First-principles data

- Sn2GaNi9 (P4/mmm): r²SCAN cell volume per atom 12.1 Å³ per atom
- YHfTiIr2 (I-4m2): r²SCAN cell volume per atom 20.4 Å³ per atom
- Pu3NaK4O12 (C2/m): r2SCAN+U cell volume per atom 15.5 Å³ per atom
- Pd3Ir2 (R-3m): r²SCAN cell volume per atom 14.6 Å³ per atom
- Ca2NiAs2 (Cmc21): r²SCAN cell volume per atom 22.6 Å³ per atom
- MnPbRb2I6 (R-3): r2SCAN+U+rVV10 cell volume per atom 42.0 Å³ per atom
- NpLiKF6 (P-31c): r²SCAN cell volume per atom 17.1 Å³ per atom
- CuAg2ZnGa (Imm2): r²SCAN cell volume per atom 15.5 Å³ per atom
- LaPd5P (P4/mmm): r²SCAN cell volume per atom 17.1 Å³ per atom
- Bi2Cd3Br2 (P-1): r2SCAN+rVV10 cell volume per atom 31.7 Å³ per atom
- Al7Au3Er (R-3c): r²SCAN cell volume per atom 17.7 Å³ per atom; vs experimental value: volume 17.59 Å³/atom (diffraction)
- Fr2YCuBr6 (Fm-3m): r2SCAN+rVV10 cell volume per atom 32.6 Å³ per atom
- AlZn2Ag4 (Cmmm): r²SCAN cell volume per atom 17.0 Å³ per atom
- KCs5I6 (C2/m): r2SCAN+rVV10 cell volume per atom 54.1 Å³ per atom
- Au4BaNa2 (I4/mmm): r²SCAN cell volume per atom 23.0 Å³ per atom
- Mn2TbBaO5 (P4/nmm): r2SCAN+U cell volume per atom 13.1 Å³ per atom
- Co3MnNb2 (R-3m): r²SCAN cell volume per atom 13.2 Å³ per atom
- C7H14BiNO2S2 (P21): r2SCAN+rVV10 cell volume per atom 10.1 Å³ per atom
- Zn2AuMg5 (I4/mcm): r²SCAN cell volume per atom 19.0 Å³ per atom
- Co2Na4K2O5 (P42/mnm): r2SCAN+U cell volume per atom 15.7 Å³ per atom; vs experimental value: volume 15.95 Å³/atom (diffraction)
- Fe2ThC2 (I4/mmm): r²SCAN cell volume per atom 12.0 Å³ per atom
- Tl5AsS4 (C2/m): r2SCAN+rVV10 cell volume per atom 26.6 Å³ per atom
- Sn3Ge2Te6 (R-3m): r2SCAN+rVV10 cell volume per atom 30.0 Å³ per atom
- NpLi5Se5 (C2/m): r²SCAN cell volume per atom 23.0 Å³ per atom
- InLa5Te8 (I-4): r2SCAN+rVV10 cell volume per atom 32.6 Å³ per atom
- ZrRuZn4 (F-43m): r²SCAN cell volume per atom 14.4 Å³ per atom
- Y3RhCu2 (P4/mmm): r²SCAN cell volume per atom 20.5 Å³ per atom
- C7H9NO (P21/c): r2SCAN+rVV10 cell volume per atom 8.9 Å³ per atom
- IrLaSiN (P4/nmm): r²SCAN cell volume per atom 16.6 Å³ per atom
- ReFeNa2O6 (R-3): r2SCAN+U cell volume per atom 11.1 Å³ per atom
- Fe4NiAl5 (Pmmm): r²SCAN cell volume per atom 12.4 Å³ per atom
- ZrBa5N4F2 (Amm2): r²SCAN cell volume per atom 22.1 Å³ per atom